First-principles data

Calculations on the (110) surface of LiRuGa2 (Fm-3m) (8.6 Å film) with DFT-r2SCAN yield a work function φ of 4.32 eV.
Calculations on hcp Zn(0001) surface (4.9 Å thick film) with PBE+D3(BJ) yield a work function φ of 4.25 eV. When it is measured, the work function is 4.4 eV (single crystal, (0001) face, photoemission).
With DFT-PBE, we obtain for Cu(311) surface (7.5 Å thick film) a work function φ of 4.17 eV. When it is measured, the work function is 4.42 eV ((311) face).
Calculations on the (11-20) surface of SiWN2 (P3m1) (5.8 Å film) with DFT-PBE yield a work function φ of 4.75 eV.